Calculated properties

* GeC3O8 in No. 5: SevenNet-l3i5 (machine-learned potential) energy of formation -1.01 eV/atom
* ZrCl3 in No. 193, +1.5% uniaxial strain along [1-100]: LDA volume 24.1 Å³/atom; vs measured: unstrained ZrCl3 (C2/m): volume = 40.84 Å³/atom (diffraction)
* wurtzite InAs in No. 186: GFN1-xTB (tight binding) volume 28.1 Å³/atom; vs measured: InAs (F-43m): volume = 27.79 Å³/atom (diffraction)
* HgZnS2 in No. 156: r2SCAN+D3(BJ) mean electron mass 0.12 m_e
* wurtzite InP in No. 186: r2SCAN theoretical smallest direct gap 1.110 eV; vs measured: InP (P63mc): band gap = 1.42 eV (nanostructure, 300 K, photoluminescence)
* CdS in No. 156, -3% biaxial strain in the (0001) plane: PET-OMat-S (machine-learned potential) energy relative to the unstrained cell 14.03 meV/atom, mean in-plane stress, positive in tension -2.899 GPa
* SnGeO4 in P21/c, +1% biaxial strain in the (001) plane, other dimensions held: PET-MAD-S 1.6 (machine-learned potential) energy relative to the unstrained cell 3.063 meV/atom, mean in-plane stress, positive in tension 4.487 GPa
* C3Si5 in No. 156: PBEsol density of states within about 0.2 eV of the Fermi level 0.247 states/eV per atom
* hexagonal close-packed Re, +1.6% uniaxial strain along [1-100]: PBEsol density of states within about 0.2 eV of the Fermi level 0.819 states/eV per atom, energy relative to the unstrained cell 5.575 meV/atom, uniaxial stress, positive in tension 7.495 GPa
* HfTi6C2N5 in No. 160: PBEsol lattice constant a 3.027 Å, lattice constant c 51.81 Å, density 6.783 g/cm³, mean distance to the nearest neighbour 2.124 Å, shortest distance from Hf to its first shell of neighbours 2.191 Å, longest distance from Hf to its first shell of neighbours 2.202 Å
* Pt2Al3 in No. 164, at 16 GPa: r2SCAN volume 14.7 Å³/atom
* BPO4 in No. 1, -2% biaxial strain in the (001) plane: PBEsol theoretical band gap 5.52 eV
* Sc2InGaO6 in P-3m1: r2SCAN0 theoretical band gap 4.87 eV
* Zr3SiO8 in No. 10, on the lattice of Sn3SiO8: r2SCAN mean distance to the nearest neighbour 1.932 Å, mean distance from the Zr site to its 6 nearest neighbours 2.060 Å
* Sn3GeSi2N8 in Pm, at 6 GPa: LDA (remark: doubtful: the cell may not be fully relaxed) theoretical smallest direct gap 1.372 eV
* InAl2AsP2 in No. 8: LDA hole mass (harmonic mean over directions) 0.238 m_e